Crystal; Symmetry; Case; Theory; Remark; Result; lab value
CsKLi2ZrSe4; P2; -; DFT-LDA; -; theoretical smallest valence-to-conduction band gap at the same k-point 2.373 eV; -
1T-HfSe2; P-3m1; +1.6% uniaxial strain along [1-100]; DD-PBE0; -; theoretical smallest valence-to-conduction band gap at the same k-point 1.948 eV; unstrained HfSe2 (1T, P-3m1): smallest direct gap = 2.02 eV (reflectivity)
InGa2Al2Sb5; Cm; -; evGW@r2SCAN; -; theoretical smallest valence-to-conduction band gap at the same k-point 1.358 eV; -
Cs2CdZnP2; P-6m2; -; hybrid DFT (HSE06); -; theoretical smallest valence-to-conduction band gap at the same k-point 0.867 eV; -
SrCu2Te2; I4/mmm; -2.4% uniaxial strain along [100]; HSE12s+SOC; -; "theoretical smallest valence-to-conduction band gap at the same k-point 1.067 eV; E_strained − E_unstrained 4.064 meV atom⁻¹; uniaxial stress σ (positive in tension) -2.190 GPa"; -
WSTe; P-3m1; +0.8% biaxial strain in the (0001) plane; HSE06+D3(BJ); -; theoretical smallest valence-to-conduction band gap at the same k-point 1.835 eV; -
SnPtS3Se; C2/m; -; r2SCAN+SOC; -; theoretical smallest valence-to-conduction band gap at the same k-point 1.342 eV; -
SrMg2H6; P4/mmm; at 12 GPa; hybrid DFT (HSE06); -; theoretical smallest valence-to-conduction band gap at the same k-point 3.657 eV; -
Al3B4N7; R3m; at 10 GPa; sX-LDA; -; theoretical smallest valence-to-conduction band gap at the same k-point 5.171 eV; -
ScTaO4 (scandium tantalate); I4_1md; -; SCAN0; -; theoretical smallest valence-to-conduction band gap at the same k-point 6.140 eV; -
Cs2K3NaH4Br2; Amm2; -; WC; -; theoretical smallest valence-to-conduction band gap at the same k-point 2.617 eV; -
NbIrPb; F-43m; -; WC; -; theoretical smallest valence-to-conduction band gap at the same k-point 1.134 eV; -
SrLi2GeS2Se2; C2; -2% biaxial strain in the (001) plane; DFT (r2SCAN); -; theoretical smallest valence-to-conduction band gap at the same k-point 2.041 eV; -
PbO (lead monoxide); Pnma; -; r2SCANh; -; theoretical smallest valence-to-conduction band gap at the same k-point 2.893 eV; PbO (P4/nmm): smallest direct gap = 2.84 eV (300 K, optical absorption)
Zr3N4 (zirconium(IV) nitride); R-3m; -; hybrid DFT (HSE06); -; theoretical smallest valence-to-conduction band gap at the same k-point 2.094 eV; "Zr3N4 (cubic Th3P4 type, I-43d): band gap = 1.6 eV (direct; spectroscopy combined with theory, soft X-ray spectroscopy)"
Ag2CaSnS4; I-42m; -; hybrid DFT (HSE06); -; theoretical smallest valence-to-conduction band gap at the same k-point 2.148 eV; -
HfS2 (hafnium disulphide); Pa-3; -; rVV10; -; theoretical smallest valence-to-conduction band gap at the same k-point 0.704 eV; -
Mo2S2SeTe; Cm; +2% biaxial strain in the (100) plane, other dimensions held; HSE06+D3(BJ); -; "theoretical smallest valence-to-conduction band gap at the same k-point 1.622 eV; E_strained − E_unstrained 12.36 meV atom⁻¹; average in-plane normal stress (+ tensile, − compressive) 5.103 GPa"; -
CsAgPbF6; P312; -; optB88-vdW; doubtful: it relaxed to a cell whose proportions differ from the given one's by over 8%; theoretical smallest valence-to-conduction band gap at the same k-point 0.707 eV; -
In3GaAlP5; Cm; at 4 GPa; DD-RSH-CAM; -; theoretical smallest valence-to-conduction band gap at the same k-point 2.311 eV; -
BaCa4O5; C2/m; on the lattice of BaSr4O5; hybrid DFT (HSE06); -; theoretical smallest valence-to-conduction band gap at the same k-point 4.582 eV; -
ZnCd4S2Se3; R3m; -; hybrid DFT (HSE06); -; theoretical smallest valence-to-conduction band gap at the same k-point 1.543 eV; -
SrO2 (strontium peroxide); Immm; +2% uniaxial strain along [100], other dimensions held; MGGAC; -; theoretical smallest valence-to-conduction band gap at the same k-point 3.226 eV; -
defect chalcopyrite HgAl2Te4; -; -; HSE06@PBE; -; theoretical smallest valence-to-conduction band gap at the same k-point 1.926 eV; -